{"compound": "Al₄CoZnO₈", "space_group": "#216", "method": "hybrid DFT (HSE06)", "largest single-site spin moment (m_max) [μ_B]": 2.689}
{"compound": "CrCuSrS₃", "space_group": "#63", "system": "collinear up-up-down state", "method": "PBEsol+U", "largest single-site spin moment (m_max) [μ_B]": 2.975, "E − E(FM start) [meV per Cr atom]": 22.96}
{"compound": "MnTe (manganese telluride)", "space_group": "#136", "experiment": "MnTe (NiAs type, P63/mmc): ordered moment = 5 μB (for Mn)", "method": "rMS-RPBEl", "remark": "not the ground state", "largest single-site spin moment (m_max) [μ_B]": 4.474}
{"compound": "TiCsS₂", "space_group": "#160", "method": "hybrid DFT (HSE06)", "largest single-site spin moment (m_max) [μ_B]": 0.890}
{"compound": "Tb2O3", "space_group": "P-3m1", "system": "+1% biaxial strain in the (0001) plane", "method": "DFT (r2SCAN)", "largest single-site spin moment (m_max) [μ_B]": 5.837, "total energy per atom referenced to zero strain [meV atom⁻¹]": 2.200, "average in-plane stress (σ_xx + σ_yy)/2 (tensile > 0) [GPa]": 2.730}
{"compound": "CuCoMg₂O₆", "space_group": "#146", "system": "constrained to the Mg₂IrCuO₆ lattice", "method": "DFT (r2SCAN)", "largest single-site spin moment (m_max) [μ_B]": 1.363}
{"compound": "MnZnS2", "space_group": "P3m1", "system": "spins alternating (10-10) planes", "method": "hybrid DFT (HSE06)", "largest single-site spin moment (m_max) [μ_B]": 4.418}
{"compound": "V₂B₂C", "space_group": "#63", "method": "DFT (PBE)", "largest single-site spin moment (m_max) [μ_B]": 0.000}
{"compound": "MoKRbCl₄Br₂", "space_group": "#5", "system": "-1.2% [001] uniaxial strain", "method": "hybrid DFT (HSE06)", "largest single-site spin moment (m_max) [μ_B]": 1.527}
{"compound": "AlCuFe", "space_group": "#129", "system": "up-up-down-down spin configuration", "method": "DFT (PBEsol)", "largest single-site spin moment (m_max) [μ_B]": 1.572, "electronic DOS in a window of about ±0.4 eV centered on the Fermi energy [states/eV per atom]": 0.729}
{"compound": "AlPtCoRh", "space_group": "#47", "system": "120° spin spiral", "method": "hybrid DFT (HSE06)", "largest single-site spin moment (m_max) [μ_B]": 2.338}
{"compound": "InU", "space_group": "#123", "method": "DFT-LDA", "remark": "doubtful", "largest single-site spin moment (m_max) [μ_B]": 1.171}
{"compound": "FeGa₂S₄ (iron thiogallate)", "space_group": "#164", "system": "antiferromagnetic order between adjacent (10-10) planes", "method": "r2SCAN+rVV10", "largest single-site spin moment (m_max) [μ_B]": 3.431}
{"compound": "hexagonal gadolinium oxide", "space_group": "#164", "system": "ε_biax = +1.5% in the (10-10) plane", "method": "DFT (PBEsol)", "largest single-site spin moment (m_max) [μ_B]": 6.779, "total energy per atom referenced to zero strain [meV atom⁻¹]": 2.234, "average in-plane stress (σ_xx + σ_yy)/2 (tensile > 0) [GPa]": 1.990}
{"compound": "FeLuSr₂O₆", "space_group": "#225", "system": "ε_biax = +2% in the (001) plane", "method": "hybrid DFT (HSE06)", "remark": "not the ground state", "largest single-site spin moment (m_max) [μ_B]": 2.884}
{"compound": "MnCuNaSe₂", "space_group": "#8", "method": "hybrid DFT (HSE06)", "largest single-site spin moment (m_max) [μ_B]": 4.387}
{"compound": "elpasolite CrKCs₂F₆", "method": "DFT (PBEsol)", "remark": "doubtful: two programs disagree under PBEsol", "largest single-site spin moment (m_max) [μ_B]": 2.791}
{"compound": "RuPt6Ni", "space_group": "P4/mmm", "system": "on the lattice of RuIr6Ni", "method": "DFT (r2SCAN)", "remark": "doubtful", "largest single-site spin moment (m_max) [μ_B]": 1.067}
{"compound": "NiMg₂SrF₈", "space_group": "#10", "system": "parallel spins", "method": "DFT (PBEsol)", "largest single-site spin moment (m_max) [μ_B]": 1.653}
{"compound": "GaRuF₆", "space_group": "#148", "method": "DFT-LDA", "largest single-site spin moment (m_max) [μ_B]": 0.805}
{"compound": "VW₃Se₈", "space_group": "#187", "method": "r2SCAN+D3(BJ)", "largest single-site spin moment (m_max) [μ_B]": 1.072}
{"compound": "MnSrSb₂", "space_group": "#129", "system": "ε_biax = -0.75% in the (001) plane", "experiment": "unstrained MnSrSb2 (orthorhombic Pnma): ordered moment = 4 μB (single crystal, for Mn, 80 K, single-crystal neutron diffraction)", "method": "SCAN+rVV10", "largest single-site spin moment (m_max) [μ_B]": 4.070, "total energy per atom referenced to zero strain [meV atom⁻¹]": 1.182, "average in-plane stress (σ_xx + σ_yy)/2 (tensile > 0) [GPa]": -0.956}
{"compound": "NpBr₃ (neptunium tribromide)", "space_group": "#176", "system": "(0001)-plane biaxial strain: +2.4%, cell clamped out of plane", "method": "HSE03", "largest single-site spin moment (m_max) [μ_B]": 3.972, "total energy per atom referenced to zero strain [meV atom⁻¹]": 5.519, "average in-plane stress (σ_xx + σ_yy)/2 (tensile > 0) [GPa]": 1.194}
{"compound": "Ti₂TaHfO₈", "space_group": "#12", "system": "ε_biax = +1.5% in the (001) plane", "method": "hybrid DFT (HSE06)", "largest single-site spin moment (m_max) [μ_B]": 0.462}